Calculated properties

| Compound | Space group | Method | Mean atomic volume [Å³ per atom] | measured |
|---|---|---|---|---|
| hexagonal Sc2AsP | #194 | r²SCAN | 19.9 | - |
| ZrTiSi3Se | Cmcm | r²SCAN | 16.6 | - |
| rhombohedral InGeTe | #166 | r²SCAN+rVV10 | 31.2 | - |
| orthorhombic Be2B2O5 | #43 | r²SCAN | 8.1 | - |
| monoclinic SnPO4 | #5 | r²SCAN | 14.2 | - |
| Nd3BeAlS7 | P63 | r²SCAN | 22.2 | - |
| monoclinic Cs2Zn2HfSeS4 | #15 | r²SCAN | 27.6 | - |
| monoclinic Li3B13N13 | #6 | r²SCAN+rVV10 | 8.8 | - |
| rhombohedral C4H2B3N3 | #160 | r²SCAN+rVV10 | 7.5 | - |
| monoclinic Ca8Gd15AuO32 | #12 | HSE | 16.4 | - |
| tetragonal CuGeSbTe | #113 | r²SCAN+rVV10 | 26.9 | - |
| orthorhombic TaNb4C5 | #71 | r²SCAN | 11.2 | - |
| orthorhombic Ba3B2N4 | #19 | r²SCAN | 19.4 | volume = 19.25 Å³/atom (diffraction) |
| trigonal TaPd6Cu2 | #162 | r²SCAN | 14.5 | - |
| monoclinic Li2MgGeSe4 | #4 | r²SCAN+rVV10 | 24.1 | - |
| monoclinic LaLuSe3 | #11 | r²SCAN+rVV10 | 26.8 | - |
| monoclinic ScH2I | #11 | r²SCAN | 19.7 | - |
| trigonal Li17N6H | #157 | HSE | 8.5 | - |
| CuNiO2 | R-3m | r²SCAN | 10.3 | - |
| orthorhombic Hf3Pt3In2Sb | #44 | r²SCAN | 21.4 | - |
| trigonal Sc3Zr6Hg4B16 | #156 | r²SCAN | 12.5 | - |
| monoclinic Fe4CoAs3Se | #8 | r²SCAN | 15.9 | - |
| orthorhombic Cd14GeTe16 | #25 | r²SCAN+rVV10 | 34.4 | - |
| Sr4AcAsSe4 | P4/nmm | r²SCAN+rVV10 | 31.1 | - |